Calculated properties

VAl2 in Cmmm, #65, at the lattice parameters of TiAl2 | PBEsol | mean density of states in a window of roughly ±0.2 eV centred on EF 0.807 states/eV per atom | isotropically averaged Drude plasma energy 3.493 eV | ρ0λ averaged over transport directions 12.31 10⁻¹⁶ Ω m²
Ta2Ni in Fmmm, #69 | HSEsol | lowest optical-branch frequency at the BZ center (negative for an imaginary mode) 90.60 cm^-1
ordered SrS0.5Se0.5 in R3m, #160 | DD-r2SCANH | calculated energy band gap 3.9 eV
Pt5Ag in Cmmm, #65 | HSE06 (remark: without LO-TO splitting) | maximum zone-center phonon frequency (no LO-TO splitting) 200 cm^-1
orthorhombic SiSe2, pressurized to 2 GPa | r2SCAN+D3(BJ) | atomic volume 25 Å^3/atom [experiment: SiSe2 (Ibam) at ambient pressure: volume 28.25 Å³/atom (diffraction)]
La2AgCuSi2 in P-6m2, #187 | HSE06 | bulk elastic modulus 81 GPa
Pd3Ag in Pm-3m | PBEsol+DMFT | largest persistent d-electron local moment in the paramagnet 0.091 Bohr magnetons | largest equal-time local magnetic moment of any d shell 0.680 Bohr magnetons | quasi-particle mass in units of the bare band mass 1.194
Mo2SSe2Te in Pm | rVV10 (remark: without LO-TO splitting) | maximum zone-center phonon frequency (no LO-TO splitting) 375 cm^-1
CdSiTeO6 in P312 | HSE06 | density 5.888 g/cm^3 | ⟨dNN⟩ 1.867 angstrom | lattice constant a 4.911 angstrom | c lattice constant 4.915 angstrom | ⟨d⟩ from the Si site to its 6 NNs 1.794 angstrom
YGaOSe2 in P4/nmm, #129 | TASK | hole effective mass mh* harmonically averaged over directions 0.562 mₑ
In2Al4AsSb5 in P3m1, #156 | PET-OMat-S (machine-learned potential) | bulk elastic modulus 45 GPa
1T-SnSe2 in P-3m1, #164, [11-20]–[1-100] shear strain: +3% | HSE06+D3 (remark: without LO-TO splitting) | maximum zone-center phonon frequency (no LO-TO splitting) 260 cm^-1
SbClBr2 in P1, #1 | rVV10 (remark: doubtful: it relaxed to a cell whose proportions differ from the given one's by over 8%) | atomic volume 33 Å^3/atom
Y2AuAg in Amm2, #38 | PBEsol | atomic volume 23 Å^3/atom
ordered Sr0.5Ca0.5Sb2 in P-1, #2, (001) plane strained biaxially by -0.5% | HISS | energy difference ΔE with respect to the unstrained lattice 0.441 meV atom⁻¹ | ⟨σ∥⟩ (tension positive) -0.423 GPa
Be3ZnSeTe3 in Pm, #6, (100) plane strained biaxially by +1% | HSE06 | maximum distance from Se to its first-shell neighbors 2.469 angstrom | lattice strain Δd/d0 of the (100) planes -0.458 %
YIrCoSi2 in I-4m2, #119, at the lattice parameters of CaIrCoSi2 | HSE06 | mean density of states in a window of roughly ±0.2 eV centred on EF 0.232 states/eV per atom
IrRuSi2 in Pmn21, #31 | r²SCAN | bulk resistivity at room temperature 46 uOhm cm
CdAgRhH6 in F-43m | optB88-vdW | E_form 0.1 eV atom⁻¹
ordered MgS0.8Se0.2 in I4/mmm, #139 | PET-OMAD-S (machine-learned potential) | bulk elastic modulus 71 GPa
Sc2NbVO7 in Cm, #8 | HSE06 | atomic volume 13 Å^3/atom
NaLaHgBr6 in P312, #149, pressurized to 1 GPa | HSEsol (remark: without LO-TO splitting) | maximum zone-center phonon frequency (no LO-TO splitting) 170 cm^-1
CdSe in R3m, #160, uniaxial [1-100] strain of -3%, laterally clamped | r²SCAN | energy difference ΔE with respect to the unstrained lattice 5.945 meV atom⁻¹ | uniaxial stress (+ tensile, − compressive) -2.218 GPa
Fe2Sb2O7 in C2/m, #12 | LDA+SOC (remark: not the ground state) | magnetic moment 0.7 μB per atom
YTi2N3 in I4/mmm, #139 | PET-MAD-S 1.6 (machine-learned potential) | Voigt–Reuss–Hill shear modulus 145.9 GPa | VRH Young's modulus 352.2 GPa | C11 388.0 GPa | C12 151.2 GPa | C13 84.92 GPa | C33 388.1 GPa
Ta5V in Cmmm, #65 | PBEsol (remark: without LO-TO splitting) | maximum zone-center phonon frequency (no LO-TO splitting) 217 cm^-1
Zr6Al2GaC3 in C2/m, #12 | PBEsol (remark: without LO-TO splitting) | maximum zone-center phonon frequency (no LO-TO splitting) 594 cm^-1
CsCl-type RuSi in Pm-3m, -3.6% uniaxial strain along [111], other dimensions held | r²SCAN | mean density of states in a window of roughly ±0.2 eV centred on EF 0.085 states/eV per atom | energy difference ΔE with respect to the unstrained lattice 22.66 meV atom⁻¹ | uniaxial stress (+ tensile, − compressive) -17.44 GPa
SnWMoS6 in Cm | SCAN+rVV10 (remark: doubtful) | CBM effective mass 0.97 mₑ
K3Ta2BiO9 in P-3m1, #164, (0001) plane strained biaxially by +2.25% | MACE-MPA-0 (machine-learned potential) (remark: without LO-TO splitting) | maximum zone-center phonon frequency (no LO-TO splitting) 770 cm^-1
CdSnS2 in R-3m, #166 | PBEsol | atomic volume 22 Å^3/atom
Fr4CuBr3 in Cmmm | HSE06 | calculated minimum direct energy gap 2.795 eV